DFT results

Q: What does r2SCAN+rVV10 give for Mg$_3$H$_4$O (R$\bar{3}$m, rhombohedral) (temperature: 300)?
A: The mean lattice thermal conductivity with one isotope of each element at 300 K by the Boltzmann equation in r2SCAN is 19.49 W/(m K), the share of the heat-carrying phonons' scattering that is by four-phonon collisions at 300 K by the Boltzmann equation in r2SCAN is 7.0 % and the free path beyond which half of the heat is carried at 300 K by the Boltzmann equation in r2SCAN is 24.1 nm.

Q: What does r2SCAN+U give for Li$_4$MoO$_5$ (Cc, monoclinic)?
A: The volume is 8.8 Å³/atom.
When Li4MoO5 (P-1) is measured, the volume is 8.91 Å³/atom (diffraction).

Q: What does DFT-PBEsol give for Tm3O4F (R-3m) (remark: 4f levels left out)?
A: The computed band gap is 4.55 eV.

Q: What does r2SCAN+rVV10 give for BaPdP$_2$O$_7$ (C2/c, monoclinic)?
A: The density is 4.49 g/cm³, the energy above competing phases is 49 meV/atom and the cohesive energy is 5.42 eV/atom.